Simulation summary

crystal & space group & case & method & remark & result & experimental value \\
\hline
ZnMn23F48 & P1 & - & r2SCAN+U & - & atomic volume 12.9 Å3/atom & - \\
Lu$_{2}$Te$_{5}$O$_{13}$ & P$\bar{1}$, no. 2 & - & r2SCAN+D4 & - & net magnetic moment μ 0.00 μB per atom & - \\
Pd$_{7}$Au$_{4}$Hg(1$\bar{2}$1) surface & P$\bar{1}$, no. 2 & - & RPBE & - & work function Φ 5.01 eV & - \\
Ba(C$_{2}$H$_{2}$O$_{4}$)(C$_{2}$O$_{4}$)·2H$_{2}$O & C2/c, no. 15 & - & r2SCAN meta-GGA & - & ε$_{STH}$ − ε$_{VBM}$ 3.49 eV; E$_{ST}$(h⁺) 1.40 eV & - \\
ordered CdTe$_{0.5}$S$_{0.5}$ & I$\bar{4}$2d, no. 122 & - & r2SCAN+rVV10 & - & ρ$_{calc}$ 5.42 g/cm³; formation energy with respect to competing phases 19 meV atom⁻¹; E$_{coh}$ per atom 2.69 eV per atom & - \\
Nb$_{6}$AlSb(210) surface & Pm$\bar{3}$, no. 200 & - & r2SCAN meta-GGA & - & γ$_{surf}$ 2.12 J/m^2 & - \\
BaAgAs & P6$_{3}$/mmc, no. 194 & - & r2SCAN meta-GGA & - & atomic volume 28.0 Å3/atom & volume = 27.32 Å³/atom (diffraction) \\
SrPbO$_{2}$ & C2/c, no. 15 & - & r2SCAN meta-GGA & - & net magnetic moment μ 0.00 μB per atom & - \\
eulytine (Bi$_{4}$Si$_{3}$O$_{12}$) & - & - & HSE06 hybrid DFT & - & computed band-gap energy 5.32 eV & optical gap = 4.35 eV (single crystal, transmission cut-off wavelength) \\
Zn26GaS27 & F-43m & - & GGA-PBEsol & - & atomic volume 19.4 Å3/atom & - \\
double perovskite Ba$_{2}$InTaO$_{6}$ & - & - & HSE06 with spin-orbit coupling where it matters, over all directions & - & conduction-band effective mass 3.15 m_0 & - \\
LaPdBi & F-43m & - & r2SCANh & - & computed band-gap energy 0.65 eV & band gap = 0.05 eV (polycrystal, thermal activation of resistivity above room temperature) \\
Sr$_{3}$HoRhO$_{6}$ & R$\bar{3}$c, no. 167 & - & r2SCAN meta-GGA & 4f levels left out & computed band-gap energy 2.65 eV & - \\
RbAuTe & Pmma, no. 51 & - & r2SCAN meta-GGA & - & net magnetic moment μ 0.00 μB per atom & - \\
Pt$_{5}$ZnAl$_{2}$(221) surface & Cmmm, no. 65 & - & r2SCAN meta-GGA & - & F adsorption energy (r2SCAN) -1.075 eV & - \\
SrGa2S4 & Cccm & - & r2SCAN+rVV10 & - & formation energy per atom -1.37 eV per atom & - \\
orthorhombic ZnSnN$_{2}$ & Pna2$_{1}$, no. 33 & - & HSE06+D3 & - & net magnetic moment μ 0.00 μB per atom & - \\
Pr3Th5As8 & R-3m & - & r2SCAN meta-GGA & - & formation energy per atom -1.69 eV per atom & - \\
Mg$_{3}$AuAl$_{4}$(HPO$_{4}$)$_{4}$(PO$_{4}$)$_{4}$·8H$_{2}$O & P1, no. 1 & - & r2SCAN meta-GGA & - & atomic volume 10.2 Å3/atom & - \\
Ge4TeSe3 & Pmn21 & (110) surface & r2SCAN+rVV10 & - & γ$_{surf}$ 0.34 J/m^2 & - \\
LaBi$_{3}$Fe$_{4}$O$_{12}$ & Pm, no. 6 & - & r2SCAN+U & - & net magnetic moment μ 0.00 μB per atom & - \\
BaPo(100) surface & Fm$\bar{3}$m, no. 225 & - & r2SCAN meta-GGA & - & E$_{vac}$ − E$_{VBM}$ 4.38 eV & - \\
La$_{17}$Sc$_{6}$SbO$_{36}$ & P1, no. 1 & - & HSE06 hybrid DFT & - & ρ$_{calc}$ 5.63 g/cm³; formation energy with respect to competing phases 54 meV atom⁻¹ & - \\
Ca$_{4}$Al$_{6}$O$_{13}$ & I$\bar{4}$3m, no. 217 & - & the study of doping limits (r2SCAN, against HSE06's band edges) & - & n-type Fermi-level pinning position below the conduction band edge -0.87 eV & - \\